{"compound": "HgSO₄", "space_group": "F-43m", "method": "PET-MAD-S 1.6+D3(BJ) (machine-learned potential)", "atomic volume [Å3/atom]": 24.6, "measured": "HgSO4 (Pmn21): volume = 12.65 Å³/atom (diffraction)"}
{"compound": "Li2Mn3GaO8", "space_group": "P2/c", "method": "PBE+U", "atomic volume [Å3/atom]": 10.4}
{"compound": "SrGdAgGe₃", "space_group": "Fddd", "method": "PBE+U", "atomic volume [Å3/atom]": 23.8}
{"compound": "AsAl₂BN₄", "space_group": "Cm", "system": "at 4 gigapascals", "method": "PET-OMAD-S (machine-learned potential)", "atomic volume [Å3/atom]": 9.2}
{"compound": "La₃Mg", "space_group": "Pm-3m", "method": "r²SCAN", "atomic volume [Å3/atom]": 33.9}
{"compound": "HfTiN", "space_group": "Cmmm", "method": "GGA-PBEsol", "atomic volume [Å3/atom]": 13.5}
{"compound": "inverse spinel Mg₂SnO₄", "space_group": "Imma", "method": "PET-MAD-S 1.6 (machine-learned potential)", "atomic volume [Å3/atom]": 11.5}
{"compound": "HfNbGe₄", "space_group": "F222", "method": "PET-MAD-S 1.6 (machine-learned potential)", "atomic volume [Å3/atom]": 16.8}
{"compound": "InGa3N2As2", "space_group": "Pm", "system": "+0.75% biaxial strain in the (001) plane", "method": "WC", "atomic volume [Å3/atom]": 18.0}
{"compound": "ordered Ge₀.₂₅Si₀.₇₅O₂", "space_group": "Cmmm", "system": "-1.5% [010] uniaxial strain", "method": "GGA-PBE", "atomic volume [Å3/atom]": 8.3}
{"compound": "CdP4", "space_group": "P21/c", "system": "+2.25% uniaxial strain along [001]", "method": "SevenNet-0 (machine-learned potential)", "atomic volume [Å3/atom]": 21.0, "measured": "unstrained CdP4 (P21/c): volume = 20.67 Å³/atom (diffraction)"}
{"compound": "ordered Ga₀.₅Al₀.₅", "space_group": "R-3m", "system": "(10-10) plane strained biaxially by -3%", "method": "GGA-PBEsol", "atomic volume [Å3/atom]": 16.6}